Simulation summary

| Crystal | Space group | Case | experiment | Theory | Calculated band gap [eV] |
|---|---|---|---|---|---|
| Fe2TeSe6 | P42/mnm | - | - | HSEsol | 0.00 |
| C₄H₁₂Si | Pnma, #62 | at p = 8 GPa | - | HSE06+D3 | 7.89 |
| ScAuAg | I4mm | - | - | LDA | 0.00 |
| Sr₂ScO₃F | P4/nmm, #129 | - | Sr2ScO3F (K2MgF4-type layered perovskite, I4/mmm): band gap = 5.38 eV (powder, diffuse reflectance spectroscopy) | DD-r²SCANH | 6.46 |
| TaAl₆ | C2/m, #12 | - | - | r2SCAN | 0.00 |
| ordered Ga₂.₅Al₀.₅N₂P | R3, #146 | - | - | r²SCANh | 1.43 |
| Mg₃P₂ | C2/m, #12 | - | Mg3P2 (Ia-3): band gap = 1.6 eV (approximate value) | DD-PBE0 | 1.96 |
| In₂Al₄As₅Sb | P3m1, #156 | - | - | HSE06 | 1.14 |
| Li₂TlICl₂ | I-42m, #121 | - | - | HSE06 | 3.95 |
| Hf₆MnAsP | P-6, #174 | AFM, alternating (10-10) planes | - | optPBE-vdW | 0.00 |
| InBPSb | P3m1 | - | - | Hartree-Fock | 5.84 |
| SnHg₂Zn₃Se₆ | C2, #5 | - | - | TM | 0.00 |
| In₅GaSb₆ | C222, #21 | +3% biaxial strain in (010), no Poisson relaxation | - | r2SCAN | 0.00 |
| tetragonal SrHfO₃ | I4/mcm, #140 | ε_[110] = -1.5%, uniaxial | unstrained SrHfO3 (cubic perovskite, Pm-3m): band gap = 6.1 eV | SCAN+rVV10 | 4.62 |
| K₂NaSbO₄ | I-4, #82 | - | - | B1WC | 4.32 |
| TaAsS | P4/nmm, #129 | - | - | HSE06 | 0.00 |